DFT results

Formula & Symmetry & Case & Method & Remark & Result & experiment \\
\hline
NbMo$_2$Si$_6$ & No. 21 & (001) biaxial strain, ε$_∥$ = +2%, ε$_⊥$ = 0 & DFT (PBEsol) & without LO-TO splitting & ω$_{max}$(Γ) 410 1/cm & - \\
Y$_4$InAl & No. 187 & - & TM & - & V/N 26.9 Å^3/atom & - \\
Fr5HBr4 & I4/m & - & r2SCAN+D4 & - & formation energy -1.70 eV atom⁻¹ & - \\
In$_3$Al$_4$As$_7$ & No. 160 & - & r2SCAN meta-GGA & without LO-TO splitting & ω$_{max}$(Γ) 380 1/cm & - \\
Mg$_5$NbO$_6$ & No. 12 & - & DFT (PBEsol) & doubtful: a missing or small moment may come from starting with too little spin, or none & D(E) averaged from about 0.4 eV below to about 0.4 eV above E$_F$ 0.569 states/eV per atom & - \\
Cs$_4$AuCuAs$_2$ & No. 12 & uniaxial strain ε = +0.75% along [100] & HSE06 hybrid DFT & - & calculated lowest direct band-gap energy E$_{dir}$ 1.702 eV & - \\
ZrO2 & P42/nmc & +2% biaxial strain in the (100) plane & r2SCAN meta-GGA & - & cell parameter along the c axis 5.330 Å; volumetric mass density 5.885 g cm⁻³; average nearest-neighbor distance 2.068 Å; shortest center-to-vertex distance in the Zr coordination polyhedron 2.056 Å; distance from Zr to its farthest first-shell neighbor 2.090 Å; ε$_{zz}$ (z normal to the (100) plane) -1.495 % & unstrained ZrO2 (P42/nmc): a = 3.599, c = 5.159 Å (powder X-ray diffraction); unstrained ZrO2 (tetragonal, P42/nmc): density = 6.1 g/cm³ \\
Nb$_2$V$_2$Au$_3$ & No. 156 & - & PBEsol+SOC & not the ground state & D(E) averaged from about 0.4 eV below to about 0.4 eV above E$_F$ 1.125 states/eV per atom; largest on-site spin moment 1.482 Bohr magnetons; maximum absolute local orbital moment 0.080 Bohr magnetons & - \\
Ta6AlSi & Pm-3 & - & HSE06 hybrid DFT & doubtful: it includes the strain energy of another functional's geometry & formation energy -0.24 eV atom⁻¹ & - \\
SnSiGe$_2$ & No. 31 & - & AM05 & - & V/N 25.2 Å^3/atom & - \\
Pd2Al3Sn & Pn-3m & - & r2SCAN meta-GGA & - & V/N 18.4 Å^3/atom & - \\
KNaAsH & P3m1 & - & PET-OMat-S (machine-learned potential) & without LO-TO splitting & ω$_{max}$(Γ) 1919 1/cm & - \\
LaTiAs$_2$ & No. 166 & - & MACE-MPA-0 (machine-learned potential) & without LO-TO splitting & ω$_{max}$(Γ) 208 1/cm & - \\
BeSe & No. 164 & - & HSE06+D3(BJ) & - & calculated energy gap 3.81 eV & BeSe (adamantine, F-43m): band gap = 4.3 eV (300 K) \\
vacancy-ordered double perovskite Cs2HfBr6 & Fm-3m & - & PET-MAD-S 1.6 (machine-learned potential) & - & V/N 36.2 Å^3/atom & - \\
CsKAuAs & No. 40 & keeping the RbKAuAs lattice & r2SCAN meta-GGA & without LO-TO splitting & ω$_{max}$(Γ) 215 1/cm & - \\